First-principles data

Calculations on SrMg2Pd (R3m) with r²SCAN+SOC yield a computed electronic band gap of 0.0 eV.

Calculations on rhombohedral ordered Ga0.5Al0.5N (R3m) with DD-r²SCANH yield a computed electronic band gap of 4.5 eV.

Calculations on tetragonal ordered RbNa0.5Li0.5Se (P-4m2) (at the lattice parameters of Rb2NaLiS2) with DD-r²SCANH yield a computed electronic band gap of 4.7 eV.

Calculations on hexagonal AlTa3C2 (P63/mmc) (uniaxial strain ε = +1.5% along [0001]) with WC yield a computed electronic band gap of 0.0 eV.

With GAM, we obtain for 3C-silicon carbide (F-43m) a computed electronic band gap of 2.0 eV. Experimentally, it has a band gap of 2.2 eV (3C, 298 K).

Calculations on tetragonal lanthanum copper oxysulfide (LaCuOS) (P4/nmm) with PBE0 yield a computed electronic band gap of 3.7 eV. As measured, it has a band gap of 3.1 eV (ZrCuSiAs type).

With TM, we obtain for CaAu2P (Cm) a computed electronic band gap of 0.0 eV.

With HISS, we obtain for tetragonal W3Ge (P4/mmm) (at the lattice parameters of V3Ge) a computed electronic band gap of 0.0 eV.

With sX-LDA, we obtain for MgZn2Se3 (P3m1) a computed electronic band gap of 2.4 eV.

With GW (G0W0 from HSE06), we obtain for GaAl3Sb4 (P-4m2) a computed electronic band gap of 1.7 eV.

Calculations on trigonal diiron silicide (Fe2Si) (P-3m1) (+2.25% shear deformation between [0001] and [11-20]) with DFT-PBEsol yield a computed electronic band gap of 0.0 eV.

With DFT-PBEsol, we obtain for hexagonal CuGdO2 (P63/mmc) (under an applied pressure of 4.5 GPa) a computed electronic band gap of 2.1 eV.

Calculations on Ba4SSe3 (Cmmm) (+2.4% biaxial strain in the (100) plane, other dimensions held) with DFT-HSE06 yield a computed electronic band gap of 2.9 eV.

Calculations on Au2MgSiTe4 (I-4) with DFT-HSE06 yield a computed electronic band gap of 0.9 eV.

Calculations on zinc-blende cadmium selenide (uniaxial strain ε = -1.5% along [110]) with DFT-PBEsol yield a computed electronic band gap of 0.4 eV. As measured, unstrained CdSe (zincblende, F-43m) has a band gap of 1.7 eV (300 K).

With DFT (LDA), we obtain for Mg2Hg4Se5S (Cm) (remark: doubtful: the gap is so narrow that the bands may be crossed or inverted) a computed electronic band gap of 0.1 eV.

With DFT-HSE06, we obtain for tetragonal SnCaTe2 (P4/mmm) a computed electronic band gap of 0.5 eV.

Calculations on tetragonal CuNiZr4 (I422) with LAK yield a computed electronic band gap of 0.0 eV.

With r²SCAN+SOC, we obtain for TiV2 (I4/mmm) a computed electronic band gap of 0.0 eV.

With PBEsol+D3(BJ), we obtain for monoclinic Au2GeS3 (Cc) a computed electronic band gap of 0.3 eV.

With DFT (LDA), we obtain for trigonal MoHfS2Te2 (P3m1) a computed electronic band gap of 0.0 eV.

Calculations on orthorhombic V2B3 (Cmcm) with SOGGA yield a computed electronic band gap of 0.0 eV.

Calculations on cubic InCdMg (F-43m) with DFT-HSE06 yield a computed electronic band gap of 0.0 eV.

Calculations on monoclinic Cu3In2YO6 (C2/m) with DFT-HSE06 yield a computed electronic band gap of 2.4 eV.

Calculations on orthorhombic Au2TaMg (Pmmm) with DFT-HSE06 yield a computed electronic band gap of 0.0 eV.

Calculations on tetragonal Al2GaAs2P (I-4m2) with DFT-HSE06 yield a computed electronic band gap of 2.1 eV.

Calculations on hexagonal ZnTi4SiC2 (P-6m2) with DFT-HSE06 yield a computed electronic band gap of 0.0 eV.

Calculations on AlB2-type Zn2Sc with HSEsol yield a computed electronic band gap of 0.0 eV.

With optB88-vdW, we obtain for rhombohedral PtRu2 (R32) a computed electronic band gap of 0.0 eV.

With GW (G0W0 from r²SCAN), we obtain for hexagonal diamond silicon ((10-10)-plane biaxial strain: +3%, cell clamped out of plane) a computed electronic band gap of 0.9 eV. In the lab, unstrained Si (4-layer polytype, P63/mmc) shows a band gap of 1.2 eV (optical transmission).

Calculations on trigonal ordered Mg0.5Cd0.5S0.5Te0.5 (P3m1) with PBEsol+D3(BJ) yield a computed electronic band gap of 0.6 eV.

With DFT-HSE06, we obtain for hexagonal Co5Fe (P-62m) (remark: doubtful: the cell isn't fully relaxed) a computed electronic band gap of 0.0 eV.